Calculated properties

DFT (r2SCAN) run on PdTl₂LiF₆ (I4/mmm) finished: ab-plane effective electron mass = 2.0 mₑ, electron effective mass along c = 3.6 mₑ
r²SCAN+rVV10 run on nickel phosphorus trisulfide (NiPS₃) (R3̄) finished: ab-plane effective electron mass = 3.1 mₑ, electron effective mass along c = 15 mₑ
r²SCAN+rVV10 run on bismuth(III) sulfide (Bi₂S₃) (C2/m) finished: electron effective mass along b = 0.25 mₑ, effective electron mass at 24° to the c direction = 0.29 mₑ, electron m* at 5° relative to [101] = 2.2 mₑ; vs lab value: Bi2S3 (Pnma): electron mass = 0.76 m_e (polycrystal, 3.4e+19 carriers per cm³, 295 K)
r²SCAN+rVV10 run on NbSeBr3 (P2/c) finished: me* (2° from c*) = 0.82 mₑ, electron effective mass in a direction tilted 2 degrees from the a axis = 4.2 mₑ, electron effective mass along b = 5.0 mₑ